Crystal  Space group  measured  Functional  Volume [Å³ per atom]
La2O3  R-3, rhombohedral  La2O3 (Ia-3): volume 18.62 Å³/atom (diffraction)  r2SCAN meta-GGA  18.5
FeW2B2  P4/mbm, tetragonal  -  r2SCAN meta-GGA  10.5